Formula & Symmetry & Case & Theory & Remark & Volume [Å³ per atom] & experiment \\
\hline
MgS$_{3}$Se$_{3}$Zn$_{5}$ & P3m1 & - & MACE-MPA-0 (machine-learned potential) & - & 22.5 & - \\
ordered Sr$_{0.5}$Ca$_{0.5}$I$_{2}$ & P2/m & - & rev-vdW-DF2 & - & 43.0 & - \\
GaRu$_{2}$Y$_{2}$ & Immm & - & DFT-HSE06 & - & 19.9 & - \\
Au$_{2}$Mo & Fd$\bar{3}$m & - & r²SCAN-L & - & 17.9 & - \\
AsHfP$_{2}$Ta$_{2}$ & Amm2 & - & r²SCAN+SOC & - & 17.1 & - \\
BaSr2O3 & Immm & - & DFT-r2SCAN & - & 19.5 & - \\
Ba2Ca2SiGeSe8 & Pm & - & DFT-PBEsol & - & 27.4 & - \\
AlMgPt$_{2}$ & P4/mmm & - & DFT (LDA) & - & 14.3 & - \\
C$_{2}$Hf$_{4}$PZn & P$\bar{6}$m2 & - & DFT-r2SCAN & - & 15.8 & - \\
FeRh3AlGa & I4/mmm & - & DFT (LDA) & - & 12.8 & - \\
S$_{2}$Sc$_{3}$Se$_{2}$ & C2/m & +1% (001) biaxial strain & MACE-MPA-0 (machine-learned potential) & - & 21.7 & - \\
Rb$_2$KAu$_3$Bi$_2$ & R$\bar{3}$m & - & vdW-DF-cx & - & 32.1 & - \\
Al3BN4 & P-43m & at 4.5 GPa & PET-OMAD-S (machine-learned potential) & - & 9.1 & - \\
BaCu$_{2}$Mg$_{2}$ & I4/mmm & -1.5% strain applied along the [001] axis & DFT-HSE06 & - & 24.5 & - \\
BiKO$_{6}$Ti$_{2}$ & P4mm & - & PBE0 & doubtful: it relaxed to a cell whose proportions differ from the given one's by over 8% & 13.4 & - \\
BGa$_{3}$N$_{2}$P$_{2}$ & P$\bar{4}$m2 & - & DFT-HSE06 & - & 13.4 & - \\
CoRuSi$_{3}$V & R3m & under 12 GPa pressure & DFT (LDA) & - & 12.9 & - \\
Cu$_{2}$S$_{4}$TiZn & I$\bar{4}$2m & - & N12 & - & 18.4 & - \\
BaMnO$_{6}$W & P312 & -2% strain applied along the [11$\bar{2}$0] axis & DFT-r2SCAN & - & 14.3 & - \\
Cr$_{2}$Rh$_{9}$W & P$\bar{3}$m1 & - & DFT-r2SCAN & - & 13.8 & - \\
B2PSb & R3m & +3% biaxial strain in the (11-20) plane & DFT-PBEsol & - & 15.4 & - \\
Au$_{2}$LaP$_{2}$Sr & P$\bar{3}$m1 & - & DFT-r2SCAN & - & 22.9 & - \\
CdS$_{2}$SeZn$_{2}$ & R3m & - & Stillinger-Weber (force field) & - & 22.2 & - \\
Au$_{2}$BrClSe$_{2}$ & P1 & - & rVV10 & - & 27.7 & - \\
dilithium peroxide & Pnma & - & WC & - & 8.3 & LiO (P63/mmc): volume = 8.47 Å³/atom (diffraction) \\
AuNi$_{2}$Sn$_{2}$ & P3m1 & under 9 GPa pressure & DFT-r2SCAN & - & 15.9 & - \\
Mg4ZnCd3In4 & P-43m & - & r²SCAN+D4 & - & 23.8 & - \\
MnAu2 & I4/mmm & - & DFT-HSE06 & - & 17.1 & - \\
Bi$_{2}$CaHfO$_{6}$ & R3 & -2.4% (0001) biaxial strain & MN15 & - & 14.2 & - \\
NiRu$_{2}$ & C2/c & - & DFT-HSE06 & - & 12.3 & - \\
Pb2HgZn3O6 & P3m1 & - & MACE-MPA-0 (machine-learned potential) & - & 16.3 & - \\
BaMg2Au & R3m & - & DFT-r2SCAN & - & 30.3 & - \\